VCoSi in F4̄3m, #216
functional: PET-OMat-S (machine-learned potential)
average volume per atom: 13.3 Å3/atom
measured: VCoSi (Pnma): volume 12.23 Å³/atom (293 K, diffraction)